Simulation summary

cubic CsMgF₃ (Pm3̄m, #221) | DFT-PBEsol | electron effective mass 0.43 electron masses
orthorhombic Pt₂NiAg₂Cu₇ (Pmm2, #25), +1% isotropic strain within the (001) plane | RPBE | calculated band gap 0.00 eV
tetragonal FeO (I4̄m2, #119), pressurized to 1.5 GPa | MS2 | density of states within about 0.4 eV of the Fermi level 0.369 states/eV per atom | largest spin moment on one atom 2.982 μB; vs observed: FeO (Fm-3m): ordered moment = 4.03 μB (for Fe, for the composition Fe₀.₉₉O, at 8 K, by neutron diffraction, on a powder)
ScVAs2Br2 (Pm), +1% uniaxial strain along [010] | PBE+D3(BJ) | longest distance from Sc to its first shell of neighbours 2.703 Å
tetragonal Cs₂NaBiI₆ (P4/mmm, #123), ordered, space group P4/mmm, 33% unlike pairs | PET-OMat-S (machine-learned potential) | energy relative to the Fm-3m order 44.00 meV/atom
tetragonal Ge₃C (P4̄m2, #115) | DFT-r2SCAN | volume 16.9 Å³ per atom
hexagonal GaBP₂ (P6̄m2, #187) | DFT-HSE06 | calculated band gap 1.09 eV
tetragonal Fe₄CoPdNi₂ (P4/mmm, #123) | DFT-PBE | formation energy 0.07 eV per atom
TaWRu3Co3 (P4mm) | DFT-r2SCAN | volume 13.0 Å³ per atom
Pb3Nb2SnO9 (P4mm) | DFT-PBEsol | density of states within about 0.4 eV of the Fermi level 0.215 states/eV per atom
tetragonal NbNO (I4₁md, #109) | SevenNet-l3i5+D3(BJ) (machine-learned potential) | energy relative to the P21/c structure 127.2 meV/atom
orthorhombic FePd₂Pt (Pmmm, #47), uniaxially strained by +1.6% along [010] | EAM (force field) | energy relative to the unstrained cell 1.301 meV/atom | uniaxial stress, positive in tension 1.915 GPa